Calculated properties

| Compound | Space group | Case | Functional | Remark | E_f [eV/atom] | observed |
|---|---|---|---|---|---|---|
| GaSb₃Se₂Te₄ | Pm, no. 6 | - | DFT-PBE | doubtful: it includes the strain energy of another functional's geometry | -0.15 | - |
| ordered SnTe₀.₅S₀.₅ | P4/mmm, no. 123 | - | PET-OMat-S (machine-learned potential) | - | -0.28 | - |
| Sn4PbSTe4 | R3m | - | DFT-PBE | - | -0.33 | - |
| RuCoPt₂Si₈ | P4mm, no. 99 | - | DFT (LDA) | doubtful: it includes the strain energy of another functional's geometry | -0.50 | - |
| ZrMoN₂ | P6̄, no. 174 | - | DFT-PBEsol | doubtful | -1.20 | - |
| CoCrV2O8 | C2/m | - | PBE+U | - | -2.08 | - |
| Cd₃F₂Br₄ | I4/mmm, no. 139 | - | DFT (r2SCAN) | doubtful: it includes the strain energy of another functional's geometry | -1.44 | - |
| Li₂PbZrSe₄ | Pmm2, no. 25 | - | DFT-PBEsol | - | -1.05 | - |
| rock-salt TiC | Fm-3m | - | DFT (LDA) | - | -0.93 | formation enthalpy = -185 kJ/mol (NaCl type, 298 K) |
| Ba₂SrP₂O₈ | R3̄m, no. 166 | - | revTPSS | doubtful: it includes the strain energy of another functional's geometry | -2.92 | - |
| WPF | P6̄m2, no. 187 | - | PET-MAD-S 1.6 (machine-learned potential) | doubtful: it includes the strain energy of another functional's geometry | -0.51 | - |
| RhCo | P6̄m2, no. 187 | - | WC | doubtful: it includes the strain energy of another functional's geometry | 0.07 | - |
| PbSrIr₂O₆ | P6̄m2, no. 187 | - | DFT (r2SCAN) | - | -1.28 | - |
| BaSrZrSnO₆ | P4/mmm, no. 123 | - | MACE-MPA-0 (machine-learned potential) | - | -2.85 | - |
| NbWS₄ | P6̄m2, no. 187 | - | PBE+D3(BJ) | - | -1.06 | - |
| HgZnSe2 | P3m1 | - | DFT-PBEsol | - | -0.41 | - |
| HfTiNbN3 | Imm2 | - | DFT-PBE | doubtful: it includes the strain energy of another functional's geometry | -1.67 | - |
| SrCaSn2O6 | Pmma | Pmma order with 33% unlike pairs | MACE-MPA-0 (machine-learned potential) | - | -2.37 | - |
| CoTi | R3̄m, no. 166 | - | PET-OMat-S (machine-learned potential) | - | -0.08 | CoTi (Pm-3m): formation enthalpy = -82.6 kJ/mol, or -0.428 eV/atom (298 K, direct synthesis calorimetry) |
| NiZnSSe | Cm, no. 8 | - | MACE-MPA-0 (machine-learned potential) | - | -0.42 | - |
| Sb₂MnFeO₆ | R3, no. 146 | - | DFT-PBEsol | not the ground state; doubtful | -1.36 | - |
| In₂Al₃As₄Sb | R3m, no. 160 | - | DFT (LDA) | doubtful: it includes the strain energy of another functional's geometry | -0.27 | - |
| Mo₂IrCo | P3m1, no. 156 | - | DFT (r2SCAN) | - | 0.13 | - |
| B8 beryllium monosulfide | - | - | DFT (r2SCAN) | - | -0.65 | BeS (F-43m): formation enthalpy = -55.8 kcal/mol (298 K) |